Computed values

crystal; symmetry; experiment; functional; volume [Å³/atom]
alpha-V2O5; Pmmn; volume 12.65 Å³/atom (diffraction); revPBE+D3; 13